Calculated properties

compound & symmetry & case & method & remark & magnetic moment [μ_B/atom] & measured \\
\hline
FeGa$_{2}$Se$_{4}$ & No. 121 & - & HSE & - & 0.00 & - \\
Co & Im-3m & - & GGA-PBE & - & 1.76 & saturation moment per atom = 1.41 μB (bcc) \\
rutile-type cobaltous fluoride & - & - & PW91+U & - & 1.00 & - \\
Nb$_{2}$TiVO$_{8}$ & No. 8 & - & DFT-LDA & - & 0.18 & - \\
Cs$_{4}$Mn$_{3}$CoF$_{12}$ & No. 166 & - & PBE+U & - & 0.10 & - \\
Pd$_2$CeSi$_2$ & I4/mmm & - & LAK & - & 0.16 & - \\
Cr2W3N5 & P-6m2 & - & rSCAN & doubtful & 0.33 & - \\
RbFe$_{2}$Bi$_{2}$ & No. 139 & ferromagnetic (100) sheets with alternating magnetization & GGA-PBEsol & - & 0.00 & - \\
FeCo$_{2}$Ni & No. 10 & at the lattice parameters of FeCo$_{2}$Pd & optB86b-vdW & - & 1.65 & - \\
Na2VO3 & Pnma & - & r²SCAN & - & 0.17 & - \\
NiFe & No. 12 & - & GGA-PBE & - & 1.62 & Fe0.5Ni0.5 (alloy, Fm-3m): saturation moment per atom = 1.65 μB (magnetisation) \\
Fe$_{2}$SnPb & No. 187 & - & GGA-PBE & - & 0.95 & - \\